Within DFT-PBE, a Fe_Bi× center in rhombohedral BiFeO₃ [R3c] (30-atom cell, from the pure elements) is found to have an E_form of 1.05 eV.

Within HSE06@PBE, ZrS₂(001) [P2₁/c] (12.4 Å film) is found to have a CBM depth below vacuum of 3.90 eV.

Within DFT-r2SCAN, rutile-type IrO₂(110) (16.0 Å film) is found to have an electronic density of states near the Fermi level (within about 0.2 eV) of 0.522 states/eV per atom.

Within DFT-PBEsol, Mg₂SiO₄(010) [Pbam] (8.8 Å film) is found to have an E_surf of 1.70 J/m^2.

CoPt₂Ni(110) [Pmmm] (8.7 Å film) was studied in DFT-PBE, where its electronic density of states near the Fermi level (within about 0.2 eV) equals 1.238 states/eV per atom, its spin polarisation in the vicinity of the Fermi level equals -63.53 % and its maximum spin magnetic moment on a single atom equals 2.087 μ_B.

A (101̄0) slab of GaAl₅N₆ (about 9 Å thick ({11-20} on the underlying hexagonal axes), with In for the outermost Al) was studied in DFT (LDA), where its ionization energy equals 5.51 eV.

WGeSi(001) [C2/m] (18.3 Å film) was studied in DFT-PBE, where its WF equals 4.81 eV.

TiNbO₄(100) [I4̄m2] (5.9 Å film) was studied in DFT (LDA), where its net magnetization equals 0.00 μ_B/atom.

Pd5PtZnAl [P4/mmm] was studied in DFT-PBEsol, where its lattice parameter a equals 3.854 Å, its lattice parameter c equals 7.697 Å, its crystallographic density Dx equals 11.91 g/cc, its mean nearest-neighbour (NN) spacing equals 2.718 Å, its Pt–neighbour distance averaged over the 12 closest atoms equals 2.719 Å and its Pd–neighbour distance averaged over the 12 closest atoms equals 2.725 Å.

Within DFT (LDA), a Vac_Cd× center (site 2 of 2) in a sheet of Cd₂AsPSe₆ (30-atom cell) is found to have a maximum spin magnetic moment on a single atom of 0.000 μ_B.

Within r2SCAN+rVV10, an In_Ge center in ordered Ge₁.₅Si₁.₅N₄ [P6̄] (1 in 6) (remark: doubtful: it includes the strain energy of another functional's geometry) is found to have a ΔE_sub of 2.99 eV.

O substituting for C in alpha-Ta2C [P-3m1] (1 in 9) was studied in DFT-PBEsol, where its electronic density of states near the Fermi level (within about 0.4 eV) equals 0.326 states/eV per atom.

P substituting for Se (site 1 of 3) in TaMoSe3Te [P3m1] (1 in 12) was studied in r2SCAN+rVV10 (remark: doubtful: it includes the strain energy of another functional's geometry), where its ΔE_sub equals 1.13 eV.

Within DFT-PBEsol, the (100) surface of PtNiGeSi [Pmn21] (7.1 Å film) is found to have a mean nearest-neighbour (NN) spacing of 2.333 Å, a slab thickness between the outermost nuclei of 5.396 Å and a shortest interatomic distance of 2.259 Å.

Within DFT-r2SCAN, Zr substituting for Ta (next to 7 Ge and 3 Si) in Ta3Ge5Si [C2] (1 in 9) is found to have a ΔE_sub of -0.91 eV.

SiC [R3m] was studied in DFT-HSE06, where its calculated lowest direct bandgap equals 2.908 eV. Measurements on SiC (3C, F-43m) find a smallest direct gap of 6.0 eV (298 K).

Within DFT (LDA), ScZnAlO₄(112̄0) [R3m] (4.9 Å film) is found to have an ionization energy of 6.10 eV.

Within PET-OMat-S (machine-learned potential), EuTe [Fm3̄m] is found to have an atomic volume of 35.2 Å³ per atom. Experimentally, EuTe (Fm-3m) has a volume of 35.68 Å³/atom (diffraction).

Within DFT-PBE, GaAlO₃(0001) [R3̄] (4.5 Å film) is found to have an E_surf of 1.00 J/m^2.

Within SevenNet-0+D3(BJ) (machine-learned potential), Cl substituting for Se (site 3 of 4) in Bi3Sb3Se4Te5 [P1] (1 in 8) is found to have a ΔE_sub of -0.79 eV.

Within DFT-PBEsol, a P_As× center in In₃PAsSb [P3m1] (24-atom cell, from the pure elements) (remark: doubtful) is found to have an E_form of 0.06 eV.

PtNiAl3 [P3m1] was studied in SCAN, where its electronic density of states near the Fermi level (within about 0.4 eV) equals 0.224 states/eV per atom.

Within DFT (LDA), AlIn3O6 [R3] (remark: doubtful: it includes the strain energy of another functional's geometry) is found to have a ΔH_mix relative to In₂O₃ (R3̄c) and Al₂O₃ (R3̄c) of 39.04 meV/atom.

Within DFT-PBEsol, an In_Co center in double perovskite Ba₂CoWO₆ (1 in 4) is found to have a ΔE_sub of -1.31 eV.